CoSiC4O4F3 (Cmce): calculated and measured properties

### Volume
| source | value | notes |
|---|---|---|
| r²SCAN+U+rVV10 | 14.83 Å³/atom | calculated |
| experiment | 16.79 Å³/atom | diffraction |